Compound	Space group	Case	Functional	Remark	Result	experimental value
NiIn3	Pm-3m	-	DFT-LDA	-	average volume per atom 19 Å^3/atom	-
niobium tungsten chromium nitride (Nb2WCrN4)	No. 25	-	LAK	doubtful: it includes the strain energy of another functional's geometry	energy difference ΔE with respect to the Fmm2 ordered configuration 28.93 meV per atom	-
zirconium titanium selenide (ZrTiSe4)	No. 10	-	r2SCAN+D3(BJ)	-	shortest center-to-vertex distance in the Zr coordination polyhedron 2.668 angstrom; maximum distance from Zr to its first-shell neighbors 2.668 angstrom	-
cubic perovskite SrNbO3	Pm-3m	+1.2% biaxial strain in the (001) plane	DFT (PBE)	doubtful	total energy per atom referenced to zero strain 3.774 meV per atom	-
SnGe2Se3	Cm	-	DFT (PBE)	-	average volume per atom 25 Å^3/atom	-
WMo3S4Se4	No. 6	-1% biaxial strain in the (001) plane	rev-vdW-DF2	-	hole effective mass (harmonic mean over directions) 1.013 mₑ; total energy per atom referenced to zero strain 3.213 meV per atom; mean biaxial stress (tension positive) -2.545 GPa	-
TeSO6	No. 148	at 1.5 GPa	GW (G0W0 from PBEsol)	-	calculated bandgap energy 2.8 eV	-
SbNbS4	P3m1	-	PBE+D3(BJ)	-	average volume per atom 21 Å^3/atom	-
L11 PtCu	-	-2% uniaxial strain along [0001]	DFT (PBE)	-	electronic density of states near the Fermi level (within about 0.2 eV) 0.458 states/eV per atom; ⟨vF⟩ 6.926 10⁵ m/s; total energy per atom referenced to zero strain 4.818 meV per atom; uniaxial normal stress (compression negative) -5.459 GPa	-
Nb2S3Se	No. 156	-	r2SCAN+D3(BJ)	-	formation energy from the elements -1.2 eV per atom	-
PbSi3C2Ge2	No. 35	at 5 GPa	r2SCAN meta-GGA	-	cell parameter a 6.256 angstrom; lattice constant b 7.803 angstrom; unit-cell parameter c 5.284 angstrom; density 5.932 g/cm³; mean nearest-neighbour distance 2.079 angstrom; Pb-site bond length averaged over the 4 nearest neighbours 2.554 angstrom	-
TiPt2S2Se4	-	atomically thin sheet, +2% uniaxial strain along a shortest lattice vector, other dimensions held	GFN1-xTB (tight binding)	doubtful	conduction-band effective mass 3.88 mₑ	-
In4Se3S	-	atomically thin sheet, +1% biaxial strain in its plane	DFT (PBE)	-	conduction-band effective mass 0.19 mₑ	-
tantalum tungsten molybdenum carbide (Ta2WMo2C5)	No. 156	-	PET-OMAD-S (machine-learned potential)	-	average volume per atom 11 Å^3/atom	-
InGaAl2O6	Cm	+4.5% biaxial strain in the (100) plane	HSE06@PBE	-	calculated minimum direct energy gap 4.323 eV	-
GaAl2N3	P3m1	+2% biaxial strain in the (11-20) plane, other dimensions held	PET-OMat-S (machine-learned potential)	-	total energy per atom referenced to zero strain 12.06 meV per atom; mean biaxial stress (tension positive) 8.456 GPa	-
NaCl-type calcium selenide	-	-	DFT-LDA	-	average electronic part of the relative permittivity 6.037; directionally averaged long-wavelength refractive index 2.457; birefringence (ne − no) 0.000	electronic permittivity = 5.04 (rock-salt), refractive index = 2.274 (B1, at 589 nm)
ReSSe	No. 187	on the lattice of WSSe	DFT (PBE)	-	electronic density of states near the Fermi level (within about 0.2 eV) 0.826 states/eV per atom; electron spin polarization in an energy window around EF 16.29 %; highest spin magnetic moment among all atomic sites 0.376 Bohr magnetons	-
Gd2YO2	I4/mmm	-	DFT (PBEsol)	-	formation energy from the elements -2.2 eV per atom	-
Ge2SeTe	No. 123	at 1.5 GPa	r2SCAN meta-GGA	-	average volume per atom 24 Å^3/atom	-
VPtS2Se2	P-3m1	-0.8% biaxial strain in the (0001) plane	vdW-DF-cx	-	electronic density of states near the Fermi level (within about 0.4 eV) 0.457 states/eV per atom; electron spin polarization in an energy window around EF 63.99 %; highest spin magnetic moment among all atomic sites 1.230 Bohr magnetons	-
rubidium iron hydride (RbFeH4)	No. 123	-	DFT-LDA	not the ground state; doubtful: it includes the strain energy of another functional's geometry	formation energy from the elements -0.1 eV per atom	-
gallium aluminum nitride (Ga3AlN4)	No. 6	+1.2% uniaxial strain along [010]	vdW-DF-C09	-	calculated minimum direct energy gap 2.427 eV	Ga3AlN4 (alloy, P63mc): band gap = 3.95 eV (film, 106 nm, 300 K, spectroscopic ellipsometry)
strontium hafnium antimonide (SrHfSb6)	No. 8	at 3 GPa	DFT (PBE)	-	cell parameter a 9.177 angstrom; lattice constant b 8.431 angstrom; unit-cell parameter c 5.845 angstrom; density 7.625 g/cm³; mean nearest-neighbour distance 2.980 angstrom; shortest center-to-vertex distance in the Hf coordination polyhedron 2.962 angstrom	-
MnFeCo3Ni3 intermetallic	No. 99	+4.5% uniaxial strain along [001], other dimensions held	DFT (PBEsol)	doubtful	electron spin polarization in an energy window around EF -20.99 %; total energy per atom referenced to zero strain 15.39 meV per atom	-
alpha′-FeCo	-	-	DFT (PBEsol)	-	Debye characteristic temperature from elastic data 527.4 K	-
Sc2InGaN4	Fmmm	-	DFT (PBE)	-	energy difference ΔE with respect to the Pmm2 ordered configuration 3.825 meV per atom	-
InAl2AsSb2	No. 156	-	DFT (PBE)	-	K0 48 GPa	-
calcium indium oxide (Ca2In2O5)	No. 46	+1% biaxial strain in the (001) plane, other dimensions held	DFT (PBE)	-	conduction-band effective mass 0.32 mₑ	-
TiSiO4 (titanium orthosilicate)	No. 5	+1.5% uniaxial strain along [001]	revPBE	-	average volume per atom 18 Å^3/atom	-
NbWS2Te2	-	atomically thin sheet, +0.5% biaxial strain in its plane	DFT (PBEsol)	-	electronic density of states near the Fermi level (within about 0.2 eV) 0.740 states/eV per atom	-
CaCl2-type platinum dioxide	-	+2.4% biaxial strain in the (001) plane, other dimensions held	DFT (PBE)	-	mean nearest-neighbour distance 2.053 angstrom; shortest center-to-vertex distance in the Pt coordination polyhedron 2.053 angstrom; maximum distance from Pt to its first-shell neighbors 2.068 angstrom	-